tetragonal ScHf<sub>2</sub>O<sub>6</sub> (P4<sub>2</sub>/mnm, tetragonal)
functional: GGA-PBE
largest atomic moment: 0.12 μB
magnetisation: 0.07 T
size of the spin polarisation at Fermi level: 60 %
lead of parallel spins over the best other order: 1 meV per magnetic atom

orthorhombic GdZn<sub>2</sub> (Imma, orthorhombic)
functional: r²SCAN
largest atomic moment: 7.24 μB
magnetisation: 1.50 T
size of the spin polarisation at Fermi level: 12 %
lead of parallel spins over the best other order: 18 meV per magnetic atom

tetragonal ZnO (zinc oxide) (P4<sub>2</sub>/mnm, tetragonal)
functional: r²SCAN
energy of formation: -1.60 eV/atom
lab value: ZnO (P63mc): formation enthalpy -83.17 kcal/mol, or -1.803 eV/atom (powder, 298 K, inactive, BET 0.5 m2/g)

hexagonal SnSe (tin selenide) (P6<sub>3</sub>mc, hexagonal)
functional: HSE
calculated band gap: 0.00 eV
lab value: SnSe (orthorhombic GeS type, Pnma): band gap 0.9 eV